DFT results

| crystal | symmetry | case | functional | remark | result | lab value |
|---|---|---|---|---|---|---|
| Al<sub>5</sub>N<sub>2</sub>P<sub>2</sub>As | R3m | - | RPBE | - | density of states within about 0.2 eV of the Fermi energy 0.066 states/eV per atom | - |
| Ga<sub>2</sub>AlPAs<sub>2</sub> | I-4m2 | - | PW91 | doubtful: it includes the strain energy of another functional's geometry | formation energy from the elements -0.42 eV/atom | - |
| W<sub>2</sub>MoSi<sub>6</sub> | - | (100) slab, film thickness ca. 12 Å, Miller indices {112} in the underlying tetragonal lattice, As substitution at the outermost Si positions | PBEsol | - | work function φ 4.55 eV | - |
| MnNiP | P-62m | neutral vacant nickel site (Va<sub>Ni</sub>), 27-atom cell, μ<sub>i</sub> = μ<sub>i</sub>(pure element) | r2SCAN | doubtful: it includes the strain energy of another functional's geometry | E<sub>form</sub> 0.86 eV | - |
| wurtzite ZnS | - | - | r2SCAN | - | calculated electronic band gap 2.78 eV | band gap = 3.91 eV (2H, 2 K, gap at Gamma) |
| ordered PdTe<sub>0.25</sub>Se<sub>0.25</sub>S<sub>1.5</sub> | P1 | - | rev-vdW-DF2 | doubtful: it relaxed to a cell whose proportions differ from the given one's by over 8% | formation energy from the elements -0.34 eV/atom | - |
| Sb4Se3Te3 | C2/m | sheet, 1 layer | rev-vdW-DF2 | - | valence band maximum below the vacuum level 5.34 eV | - |
| tetragonal gamma-LiAlO<sub>2</sub> | - | - | HSE06@PBE | - | calculated electronic band gap 6.26 eV | - |
| Sn<sub>2</sub>GeSeTe<sub>2</sub> | P3m1 | - | PBE | - | formation energy from the elements -0.26 eV/atom | - |
| TiMoSi<sub>2</sub> | P-6m2 | (0 1 0) face, 8.8 Å thin film | PBEsol | - | surface formation energy 2.26 J/m2 | - |
| TlSe-type TlInS2 | I4/mcm | (100) surface, 11.6 Å film | r2SCAN | - | average nearest-neighbor distance ⟨d<sub>NN</sub>⟩ 2.695 Å; distance between the top and bottom atomic planes of the slab 10.33 Å; shortest interatomic distance 2.468 Å | - |
| ordered SnPI<sub>0.25</sub>Br<sub>0.75</sub> | P1 | - | rev-vdW-DF2 | doubtful | direction-averaged hole mass m<sub>h</sub> (harmonic mean) 0.365 m_e | - |
| Ni | - | - | PBE | - | volume per atom 10.9 Å³/atom | volume = 10.94 Å³/atom (293 K, diffraction) |
| CrSe | P6<sub>3</sub>/mmc | (11-20) face, 7.4 Å thin film | PET-OMat-S (machine-learned potential) | not the ground state | surface formation energy 0.40 J/m2 | - |
| Mn<sub>3</sub>Ni<sub>2</sub>Si | Fd-3m | neutral antisite silicon on the nickel sublattice (Si<sub>Ni</sub>), 24-atom simulation cell | r2SCAN | - | density of states within about 0.4 eV of the Fermi energy 0.420 states/eV per atom; spin polarisation near the Fermi level -4.27 %; total magnetization of the cell 45.34 μB; largest atomic spin magnetic moment 3.624 μB | - |
| In<sub>6</sub>PSb<sub>5</sub> | P-3m1 | antimony-site tin (Sn<sub>Sb</sub>) (site 2 of 3), Sn doping level: 20% | LDA+SOC | doubtful: the k-mesh, or the interpolation on it, may be too coarse | density of states within about 0.4 eV of the Fermi energy 0.535 states/eV per atom | - |
| orthorhombic tridymite (SiO2) | C2221 | - | PBE | - | calculated E<sub>g</sub>^dir 5.633 eV | SiO2 (P42/mnm): optical gap = 8.75 eV (single crystal, 290 K, optical absorption threshold) |
| NaNbO3 | R3c | - | B3LYP | - | calculated largest E<sub>g</sub> near the Fermi energy 4.435 eV; calculated E<sub>LUMO</sub> − E<sub>HOMO</sub> 4.435 eV | NaNbO3 (Pbcm): band gap = 3.28 eV (approximate) |
| rock-salt ZrN | Fm-3m | (001) surface, 15.9 Å film | r2SCAN+rVV10 | doubtful: it includes the strain energy of another functional's geometry | surface formation energy 1.86 J/m2 | - |
| vaesite (NiS<sub>2</sub>) | - | (0 0 1) face, 11.0 Å thin film | r2SCAN | - | work function φ 5.00 eV | - |
| GeSiN<sub>2</sub>O | Cm | nitrogen-site sulfur (S<sub>N</sub>) (next to 1 Ge and 2 Si), S doping level: 12.5% | PBEsol | - | lattice parameter a 5.784 Å; unit-cell parameter b 9.326 Å; unit-cell parameter c 5.151 Å; mean dopant–neighbour distance over the 3 closest atoms 2.221 Å; relative variation of the volume per atom 7.368 % | - |
| RuAl<sub>2</sub> | I4/mmm | ruthenium-site gold (Au<sub>Ru</sub>), substitution level 1/9 | PBE | - | substitution energy E<sub>sub</sub> 1.83 eV | - |
| ordered Hf<sub>0.5</sub>Zr<sub>0.5</sub>O<sub>2</sub> | I4<sub>1</sub>/a | (1 1 0) face, 3.5 Å thin film | LDA | - | E<sub>vac</sub> − E<sub>CBM</sub> 2.74 eV | - |
| Fe<sub>2</sub>Co | Fmmm | - | PBEsol | - | ⟨v<sub>F</sub>⟩ 3.537 10⁵ m/s; spin polarisation near the Fermi level -30.66 %; largest atomic spin magnetic moment 2.433 μB | - |